Computed values

When In2SeS in P-6m2, No. 187 is calculated with PBE+D3(BJ), the formation energy is -0.53 eV per atom. When AlGaO3 in R3c is calculated with HSE06@PBE, the computed band gap is 5.69 eV. Measurements on AlGaO3 (alloy, R-3c) find a band gap of 6.45 eV (film, XPS energy-loss onset). When Au2O3I in R-3m, No. 166 is calculated with SevenNet-l3i5 (machine-learned potential), the formation energy is 0.04 eV per atom. We ran PBE on SnRu2Sr3O9 in P4/mmm, No. 123 and found that its lattice constant a is 4.019 Å, its lattice constant c is 12.07 Å, its density is 6.196 g/cm³ and its mean distance to the nearest neighbour is 2.155 Å. We ran LDA on AlB3As4 in P-43m, No. 215 (under biaxial strain of -1.5% in the (001) plane) and found that its mean electron effective mass is 0.32 electron masses. When 24R-SiC in R3m, No. 160 is calculated with LDA, the lattice constant a is 3.067 Å, the lattice constant c is 60.18 Å, the density is 3.259 g/cm³, the mean distance to the nearest neighbour is 1.878 Å, the shortest distance from C to its first shell of neighbours is 1.877 Å and the longest distance from C to its first shell of neighbours is 1.886 Å. As measured, it has a = 3.079, c = 52.88 Å (21R). As measured, SiC (4H, P63mc) has a density of 3.21 g/cm³. When Sc2O3 in R-3c is calculated with PBEsol, the static dielectric constant is 20.4. Experimentally, Sc2O3 (phase not stated) has a static permittivity of 14 (single crystal, 298 K, 50 Hz to 50 kHz). We ran PET-OMAD-S (machine-learned potential) on W3GeSi5 in Cm, No. 8 and found that its bulk modulus is 210 GPa. We ran PBE on Ga2Ca in P63/mmc, No. 194 and found that its lattice constant a is 4.520 Å, its lattice constant c is 7.379 Å, its density is 4.567 g/cm³, its mean distance to the nearest neighbour is 2.799 Å, its shortest distance from Ca to its first shell of neighbours is 3.021 Å and its longest distance from Ca to its first shell of neighbours is 3.690 Å. In experiments on it, a = 4.471, c = 7.392 Å (Guinier powder XRD). We ran PBEsol on Pb2RuZrO6 in I4/m and found that its density of states within about 0.2 eV of the Fermi level is 0.297 states/eV per atom, its spin polarisation near the Fermi level is -83.33 % and its largest spin moment on one atom is 1.353 μB. We ran r2SCAN on Ba2PbSnO6 in P4/mmm (remark: doubtful) and found that its density of states within about 0.2 eV of the Fermi level is 0.031 states/eV per atom. When MoSTe in R3m (at 1 GPa) is calculated with LDA, the volume is 19.8 Å³ per atom.